Computed values

compound  symmetry  system  functional  remark  result  experiment
orthorhombic LaN2OTa  #69  +0.75% biaxial strain in the (001) plane  HSE06  -  calculated lowest direct bandgap 1.604 eV; harmonic average of the effective mass of holes over crystal directions 2.045 mₑ; strain-induced change in total energy 1.793 meV/atom; direction-averaged in-plane stress σ_ip (positive for tension) 3.175 GPa  unstrained LaN2OTa (alloy, Imma): band gap = 2.0 eV (optical measurement)
tetragonal MgPb4S3Se2  #107  -  HSE06  doubtful: the cell's symmetry or starting geometry may have kept it from a lower structure  calculated lowest direct bandgap 1.201 eV  -
monoclinic C8H8BrNO2  #4  -  HSE06+D3(BJ)  -  calculated lowest direct bandgap 3.510 eV  -
tetragonal CaN2Zr  #141  -  HSEsol  -  calculated lowest direct bandgap 0.827 eV  -
monoclinic Al2In3N3P2  #8  -  HSE06  -  calculated lowest direct bandgap 0.506 eV  -
monoclinic Cu2MgSSe3Si  #8  -0.8% biaxial strain in the (001) plane  PBEsol  -  calculated lowest direct bandgap 1.009 eV  -
orthorhombic ordered GaSCl0.5I0.5  #25  -  HSE06  -  calculated lowest direct bandgap 1.651 eV  -
trigonal ordered Mg0.5Hg0.25Cd0.25Te  #156  -  M08-SO  -  calculated lowest direct bandgap 2.755 eV; median ħω of optical transitions 6.820 eV  -